Simulation summary

Ca5S4Se (C2/m, monoclinic) was studied in PET-OMat-S (machine-learned potential), where its G_Hill equals 36.86 GPa, its polycrystalline Young's modulus (Hill) equals 89.54 GPa, its Poisson's ratio (Voigt–Reuss–Hill average) equals 0.215, its polycrystalline longitudinal sound velocity equals 5.997 km s⁻¹, its polycrystalline shear wave velocity equals 3.615 km s⁻¹ and its θD from the mean sound velocity equals 412.6 K.

Within HSE06, W2Nb (Cmcm, orthorhombic) is found to have a computed Eg of 0.00 eV.

Within r2SCAN, Rb2AuRhF6 (Fm-3m) is found to have a CBM effective mass of 0.69 mₑ.

IrSb (Fm-3m, cubic) was studied in HSE06 (remark: doubtful: it includes the strain energy of another functional's geometry), where its ΔE relative to P63/mmc equals 459.4 meV/atom.

Within PET-OMAD-S (machine-learned potential), Sn3SSeTe (C2/m, monoclinic) (C2 atomic arrangement with 57% mixed pairs) is found to have a G_Hill of 22.94 GPa, a polycrystalline Young's modulus (Hill) of 59.66 GPa, a highest Γ-point phonon frequency of the simulation cell of 166.2 cm-1, an energy difference ΔE with respect to the Imm2 ordered configuration of -6.461 meV/atom, a Poisson's ratio (Voigt–Reuss–Hill average) of 0.300 and a polycrystalline longitudinal sound velocity of 3.626 km s⁻¹.

Within r2SCAN+SOC, ScTi3Bi2P2 (P3m1) (P3m1 order with 24% unlike pairs) is found to have a V/N of 19.6 Å³ per atom.

Within rVV10, C16H6N4O4 (P21, monoclinic) (under 6 GPa pressure) is found to have a min. optical phonon freq. at Γ (imag. as negative) of 47.58 cm-1.

CdZn5S5Se (P3m1) was studied in Stillinger-Weber (force field), where its elastic stiffness coefficient c44 equals 27.78 GPa, its Poisson's ratio (Voigt–Reuss–Hill average) equals 0.327, its polycrystalline longitudinal sound velocity equals 5.264 km s⁻¹, its polycrystalline shear wave velocity equals 2.668 km s⁻¹ and its θD from the mean sound velocity equals 322.1 K.

V4Cr (R-3m, rhombohedral) (under uniaxial strain of -3% in the [0001] direction) was studied in PBEsol, where its electronic DOS in a window of about ±0.2 eV centered on the Fermi energy equals 1.461 states/eV per atom, its energy relative to the unstrained structure equals 4.238 meV/atom and its uniaxial stress (+ tensile, − compressive) equals -2.867 GPa.

ZnSnP14 (Pnma, orthorhombic) (under uniaxial strain of +1.5% in the [010] direction) was studied in WC (remark: doubtful: the k-points may have missed a band edge, or a crossing of bands), where its computed minimum direct energy gap equals 0.998 eV. Measurements on unstrained ZnSnP14 (Pnma) find a band gap of 1.6 eV.

CdHgZn4O6 (P3m1, trigonal) was studied in LDA, where its V/N equals 12.7 Å³ per atom.

HfTi3C3Si (R3m) (+1% uniaxial strain along [0001]) was studied in LDA, where its computed Eg equals 0.00 eV.

TiInBr6 (R-3, rhombohedral) was studied in SevenNet-l3i5 (machine-learned potential), where its compression modulus equals 16 GPa.

Ni4Au3 (I4/mmm, tetragonal) (ferromagnetically ordered) was studied in WC (remark: doubtful: it includes the strain energy of another functional's geometry), where its E_form equals 0.11 eV atom⁻¹.

D022 TiAl3 (I4/mmm, tetragonal) was studied in HSE06, where its V/N equals 15.7 Å³ per atom.

PtSn4-type IrSn4 (under biaxial strain of -3.6% in the (010) plane, other dimensions fixed) was studied in r2SCAN, where its average nearest-neighbour interatomic distance equals 2.714 angstrom, its shortest center-to-vertex distance in the Ir coordination polyhedron equals 2.714 angstrom and its longest center-to-vertex distance in the Ir coordination polyhedron equals 2.716 angstrom.

CaWO4 (R-3m) (on the lattice of CaUO4) was studied in PBEsol, where its computed Eg equals 1.63 eV.

Within r2SCAN, WO3 (Pbcn) is found to have a V/N of 13.5 Å³ per atom. Experimentally, WO3 (P21/c) has a volume of 13.22 Å³/atom (diffraction).

Within HSE06, LaAuO2 (Pnnm) is found to have a computed Eg of 3.37 eV.

SrAuP (P63/mmc, hexagonal) was studied in PET-OMat-S (machine-learned potential), where its V/N equals 23.6 Å³ per atom.

MoMn3Te4 (P-43m, cubic) was studied in SOGGA (remark: doubtful), where its electronic DOS in a window of about ±0.2 eV centered on the Fermi energy equals 0.798 states/eV per atom, its spin polarisation near the Fermi level equals 31.23 % and its largest local spin magnetic moment μ_spin equals 3.269 Bohr magnetons.

Within PBEsol, Co2Pt5Ni3 (C2/m, monoclinic) is found to have a magnetic moment of 0.78 Bohr magnetons per atom.

TiCo6Si5 (Cmmm, orthorhombic) (under 6 GPa pressure) was studied in PBEsol+DMFT, where its maximum dynamically screened moment of a d shell in the paramagnetic state equals 0.202 Bohr magnetons, its largest instantaneous d-shell moment m_inst equals 1.584 Bohr magnetons and its quasi-particle mass in units of the bare band mass equals 1.363.

Within BEEF-vdW, Co3Pd2 (P4/mmm, tetragonal) is found to have a magnetic moment of 1.24 Bohr magnetons per atom.

Within r2SCAN, CaNi3Si2 (P6/mmm) is found to have an electronic DOS in a window of about ±0.2 eV centered on the Fermi energy of 0.598 states/eV per atom, a G_Hill of 76.44 GPa, a polycrystalline Young's modulus (Hill) of 193.9 GPa, an elastic stiffness coefficient c11 of 203.2 GPa, an elastic stiffness coefficient c12 of 75.24 GPa and an elastic stiffness coefficient c13 of 108.2 GPa.

Within PBEsol, B7N3P3As (Imm2) is found to have a V/N of 9.2 Å³ per atom.

Within PBEsol+DMFT, BaCaCu4O6 (P21/m, monoclinic) (remark: doubtful: the run may have ended in a false, metastable or unconverged electronic or spin state) is found to have a computed Eg of 0.00 eV.

Hf2ZrSn2Te10 (P-3m1, trigonal) was studied in HSE06+D3(BJ), where its electronic DOS in a window of about ±0.4 eV centered on the Fermi energy equals 0.168 states/eV per atom.

Within r2SCAN, Tl4C2SeS5 (C2, monoclinic) (remark: doubtful) is found to have a CBM effective mass of 1.87 mₑ.

La3O8 (P-62m, hexagonal) was studied in HSE06, where its E_form equals -1.11 eV atom⁻¹.

TiMoCo3Al3 (P-4m2, tetragonal) was studied in PBEsol, where its V/N equals 12.7 Å³ per atom.

Fe5Ni4Si3 (Imm2, orthorhombic) (Imm2 atomic arrangement with 50% mixed pairs) was studied in SevenNet-0 (machine-learned potential), where its E_form equals -0.35 eV atom⁻¹.